Computed values

Calculations on Mg2Si (dimagnesium silicide) in Fm-3m ((110) plane strained biaxially by +1.5%) with PBEsol+D3(BJ) yield a volume of 20.8 Å³/atom. Experiment gives unstrained Mg2Si (Fm-3m) a volume of 21.34 Å³/atom (diffraction).
Calculations on PbSnO3 (lead metastannate) in Cmcm with HSE yield a formation energy of -1.36 eV/atom.
With GGA-PBEsol, we obtain for LuScZnIn in I4/mmm a density of states within about 0.4 eV of the Fermi level of 0.657 states/eV per atom, a shear modulus (Hill average) of 39.33 GPa, a Young's modulus (Hill average) of 100.5 GPa, a highest zone-centre vibration of the computed cell of 207.4 cm⁻¹, an energy of mixing from Sc2ZnIn and Lu2ZnIn in the P4/mmm structure of 6.561 meV/atom and a Poisson's ratio (Hill average) of 0.278.
With HSE, we obtain for EuAg3Ga in I4mm (remark: doubtful: it relaxed to a cell whose proportions differ from the given one's by over 8%) a theoretical band gap of 0.00 eV.
With r²SCAN, we obtain for B5N4P in Imm2 (remark: without LO-TO splitting) a highest zone-center phonon frequency of 1140 cm-1.
With LDA, we obtain for Sr3PbTe4 in P4/mmm a volume of 34.2 Å³/atom.
With LDA, we obtain for Ni3Si (trinickel silicide) in I4/mmm (at the lattice parameters of Ni3Ge) a theoretical band gap of 0.00 eV. When unstrained Ni3Si (Pm-3m) is measured, the band gap is 0 eV (metallic, no gap).
With GGA-PBEsol, we obtain for Ca2AuP in Fm-3m a bulk modulus of 61 GPa.
Calculations on ordered Ba0.75Ca0.25S in Cmmm with GGA-PBEsol yield a volume of 29.4 Å³/atom.
With GGA-PBEsol, we obtain for In5BAs2Sb4 in P3m1 a formation energy of 0.17 eV/atom.
With vdW-DF-C09, we obtain for W3Rh2Pt in P3m1 a theoretical band gap of 0.00 eV.
Calculations on BAl3Sb4 in R3m with LDA yield a volume of 26.0 Å³/atom.
Calculations on Ti2NbSi3 in P-6m2 with GGA-PBEsol yield a bulk modulus of 156 GPa.
With PET-OMAD-S (machine-learned potential), we obtain for Al5NP3As in Imm2 an elastic Debye temperature of 493.2 K.
With HISS, we obtain for AlZrSiN in P63mc (on the lattice of AlTiSiN) (remark: doubtful: the average over energy may be far from the value at the Fermi level itself, and can even change the other way) a density of states within about 0.2 eV of the Fermi level of 0.404 states/eV per atom.
Calculations on KInO2 in P6_3/mmc with WC yield a theoretical band gap of 2.22 eV.